* HfFeAs2 (space group #62), nonmagnetic calculation: r2SCAN+rVV10 formation energy -0.3 eV per atom
* strontium peroxide(001) (space group #139): DFT (r2SCAN) surface energy 0.3 J/m²
* YFeB (space group #129): DFT (r2SCAN) bulk modulus 91 GPa
* MgAs2O6 (space group P-31m): diffusion Monte Carlo on cohesion (with LDA's fixed nodes) cohesive energy by diffusion Monte Carlo 4.52 eV per atom
* K4LiSn2N3 (space group P1): DFT (r2SCAN) formation energy -0.2 eV per atom
* CeICl (space group #186): r2SCAN+U shear modulus 8 GPa, Young's modulus 20 GPa
* Lu2NiMnO6 (space group P21/c): r2SCAN+U calculated least direct gap 2.34 eV [measured: band gap = 1.56 eV (UV-visible absorption)]
* Pd3AgGe (space group P-1): DFT (r2SCAN) formation energy -0.3 eV per atom
* BiAuHfTe4 (space group #12): r2SCAN+rVV10 net magnetic moment 0.0 μB per atom
* Na(H2S)(SeH) (space group C2/m): hybrid DFT (HSE06) calculated band gap 4.1 eV
* dibromine pentoxide (space group #14): hybrid DFT (HSE06) calculated least direct gap 3.73 eV
* Nb3S4 (space group C2/m), reaction: anode_Li: the RPA on a reaction (on r2SCAN's orbitals, with some energies from r2SCAN+rVV10) (remark: from its rivals) mean voltage with Li down to 0.05 V by the RPA 1.24 V
* Be15Al4O21 (space group Cm), gap: HSE06, wavelength: 150, thickness: 500: r2SCAN with independent particles and HSE06's gap spread of the onset of absorption between polarisations 0.02 eV, absorption coefficient at 150 nm 0.00 per μm, limiting solar efficiency of a film 500 nm thick 0.0 %, electronic permittivity by independent particles 2.82, Abbe number 102.9
* cobalt monoboride (space group #62), double counting: fixed, bands: r2scan, kelvin: 600: r2SCAN+DMFT at 600 K with a fixed double counting, paramagnetic paramagnet's gap by DMFT 0.0 eV, mass enhancement by DMFT 1.28, paramagnet's largest lasting local moment along one axis by DMFT 0.05 μB [measured: CoB (Pnma): band gap = 0 eV (a metal, no gap)]
* CaBe4SiP2 (space group #166): hybrid DFT (HSE06) calculated band gap 0.1 eV
* YCoRu (space group Imma), (001) surface: DFT (r2SCAN) surface energy 1.9 J/m²